DFT results

Crystal & Space group & Case & Method & Result & measured \\
\hline
B3 aluminum phosphide & - & - & AFQMC on cohesion (with the RPA's size correction) & cohesive energy by AFQMC 4.32 eV per atom; share of the cohesive energy that comes from correlation 38 % & cohesive energy = 186.85 kcal/mol (sphalerite, heat of atomization from formation and evaporation heats) \\
TlTaS2 & P63/mmc & - & rev-vdW-DF2 & magnetic moment 0.00 μB/atom & - \\
Cs3PdAu & Pnma & - & DFT-PBE & formation energy -0.08 eV/atom & - \\
SrCuSb2 & P4/nmm & - & DFT (r2SCAN) & density 6.20 g/cm³; energy above competing phases 32 meV/atom; cohesive energy 3.29 eV/atom; states at Fermi level 0.44 per eV per atom & - \\
SrH2 & Fm-3m & - & HSEsol & volume 16.3 Å³/atom & SrH2 (Pnma): volume = 14.93 Å³/atom (293 K, diffraction) \\
Li$_{2}$Ga$_{7}$ & R3m & - & DFT (r2SCAN) & magnetic moment 0.00 μB/atom & - \\
NaAg2PS4 & I-42m & - & hybrid DFT (HSE06) & magnetic moment 0.00 μB/atom & - \\
La$_{5}$Ge$_{3}$ & C2/m & treated as non-magnetic & r2SCAN+rVV10 & formation energy -0.82 eV/atom & - \\